formula & space group & case & method & remark & result & experiment \\
\hline
tetragonal CaAuZn$_2$Si & I4mm & -2.4% uniaxial strain along [100] & PET-OMAD-S (machine-learned potential) & - & average volume per atom 18 Å3/atom & - \\
trigonal HfTa$_2$W$_3$ & P$\bar{3}$m1 & on the lattice of TiTa2W3 & r2SCAN & - & e-ph resistivity at 300 K (I ∥ ab) 15.02 μΩ·cm; phonon-limited resistivity along the c axis at 300 K 18.74 μΩ·cm; e-ph coupling constant 0.626; 300 K electron mean free path 5.254 nm & - \\
trigonal BaCaZn$_2$Ge$_2$ & P$\bar{3}$m1 & - & vdW-DF3-opt2 & - & DOS within ~0.2 eV of E$_F$ 0.209 states/eV per atom & - \\
trigonal Mg$_2$SiO$_4$ & P$\bar{3}$m1 & +2.4% uniaxial strain along [1-100], other dimensions held & r2SCAN & - & average nearest-neighbor distance 1.774 Å; min. O–1NN distance 1.618 Å; maximum first-shell bond length around oxygen 1.657 Å & - \\
trigonal Rh$_3$Zn$_2$Sb & P$\bar{3}$m1 & +3% uniaxial strain along [11-20] & BEEF-vdW & - & DOS within ~0.2 eV of E$_F$ 0.575 states/eV per atom; σ$_{uniaxial}$ (tensile > 0) 4.359 GPa & - \\
rhombohedral AgCuF$_6$ & R$\bar{3}$ & -1.2% biaxial strain in the (11-20) plane & PBEsol & - & lowest optical-branch frequency at the BZ center (negative for an imaginary mode) 93.84 cm⁻¹ & - \\
orthorhombic Cd$_3$MoN$_4$ & Pmn2$_1$ & - & LDA & - & average electron effective mass 1.20 mₑ & - \\
cubic Ni$_2$AgZn & Fm$\bar{3}$m & at 16 GPa & optB88-vdW & doubtful & mean Fermi speed 5.921 10⁵ m/s & - \\
AgSnSeF & P4/nmm & - & r2SCAN & - & average electron effective mass 0.66 mₑ & - \\
orthorhombic KTlSe$_3$ & Cmc2$_1$ & - & r2SCAN & - & average volume per atom 30 Å3/atom & - \\
Ga3AlN4 & I-42m & +2.4% biaxial strain in the (001) plane, other dimensions held & GFN1-xTB (tight binding) & - & strain energy E$_s$ 9.537 meV/atom; average in-plane normal stress (+ tensile, − compressive) 4.724 GPa & - \\
monoclinic K$_3$BrCl$_2$F$_6$ & C2/m & - & r2SCAN & - & highest Γ-point phonon frequency of the simulation cell 461.8 cm⁻¹; excess enthalpy over a mechanical mixture of R$\bar{3}$m KClF$_2$ and R$\bar{3}$m KBrF$_2$ 0.545 meV/atom & - \\
rhombohedral InGa$_4$Sb$_5$ & R3m & - & HSE06 & - & theoretical E$_g$ (direct) 0.407 eV & - \\
CaIrO3-type MgSiO$_3$ & - & - & PBEsol & - & theoretical E$_g$ 4.9 eV & MgSiO3 (enstatite, Pbca): band gap 8.8 eV (300 K, normal-incidence specular reflectance) \\
monoclinic Ca$_2$InSbO$_6$ & C2/m & - & LDA & - & average volume per atom 12 Å3/atom & - \\
CaTe & P63/mmc & +1% uniaxial strain along [1-100] & PET-OMat-S+D3(BJ) (machine-learned potential) & - & average volume per atom 32 Å3/atom & unstrained CaTe (Fm-3m): volume 31.93 Å³/atom (diffraction) \\